With r²SCAN+SOC, we obtain for ordered Ru2Ge0.5Si0.5 in P4/mmm, #123 an atomic volume of 15.1 Å3/atom.
Calculations on GaCl3 in P-1, #2 (P = 1.5 GPa) with r²SCAN+D3(BJ) (remark: doubtful) yield an atomic volume of 24.3 Å3/atom. Experimentally, GaCl3 (C2/m) at ambient pressure has a volume of 29.31 Å³/atom (diffraction).
With PBEsol, we obtain for chalcopyrite CdSiP2 (under uniaxial strain of +3.6% in the [110] direction) a strain energy per atom of 8.090 meV/atom and an axial stress under uniaxial loading (tensile positive) of 3.357 GPa.
Calculations on RbErTe2 in R-3m, #166 with MACE-MPA-0 (machine-learned potential) yield a compression modulus of 26 GPa.
With r²SCAN, we obtain for ordered MgSe0.5Te0.5 in R3m, #160 ((0001) plane strained biaxially by -3.6%) a lattice strain perpendicular to the (0001) planes of 2.730 %.
With PET-OMat-S (machine-learned potential), we obtain for Nb2MnRu in Fm-3m, #225 a G_VRH of 66.00 GPa, a polycrystalline Young's modulus (Hill) of 178.9 GPa, an elastic tensor component C11 of 302.1 GPa, an elastic tensor component C12 of 158.6 GPa, an elastic tensor component C44 of 62.42 GPa and a Poisson's ratio (Hill) of 0.355.
With vdW-DF3-opt2, we obtain for TiNbSe4 in P2/m, #10 ((001) plane strained biaxially by -2%) an atomic volume of 20.9 Å3/atom.
Calculations on Zr3O2S in P63/mmc, #194 with revTPSS (remark: doubtful: it includes the strain energy of another functional's geometry) yield a formation energy per atom of -2.15 eV atom⁻¹.
Calculations on NiCuSb2 in P-3m1 with PET-OMAD-S (machine-learned potential) yield a compression modulus of 96 GPa.
Calculations on SrMgAg2In2 in P-3m1, #164 with r²SCAN yield an electronic DOS in a window of about ±0.2 eV centered on the Fermi energy of 0.395 states/eV per atom, a ħω_p (directional average) of 5.259 eV, a ħω_p,ab of 6.067 eV, a c-axis Drude plasma frequency of 3.057 eV, an orientationally averaged ρλ figure of merit of 15.30 10⁻¹⁶ Ω m² and a bulk resistivity × MFP, basal plane of 12.07 10⁻¹⁶ Ω m².
Calculations on InGa2P2As in I-4m2 (+3.6% biaxial strain in the (001) plane) with LDA yield a calculated min. direct gap of 0.219 eV.
With PBEsol, we obtain for Y3ScAg6 in Amm2, #38 a formation energy per atom of -0.31 eV atom⁻¹.
With evGW0@r²SCAN, we obtain for c-Zr3N4 a calculated band gap of 1.09 eV. When it is measured, the band gap is 1.6 eV (cubic Th3P4 type, direct; spectroscopy combined with theory, soft X-ray spectroscopy).
Calculations on HgBeZn2S4 in R3m, #160 with mTASK yield a hole eff. mass (directional harmonic avg.) of 0.654 mₑ.
With r²SCAN, we obtain for WRu5 in P-62m, #189 (remark: without LO-TO splitting) a highest phonon wavenumber at q = 0 (without LO–TO splitting) of 241 1/cm.
With SCAN+rVV10, we obtain for Ti3Pt in Pm-3n an electronic DOS in a window of about ±0.4 eV centered on the Fermi energy of 1.129 states/eV per atom.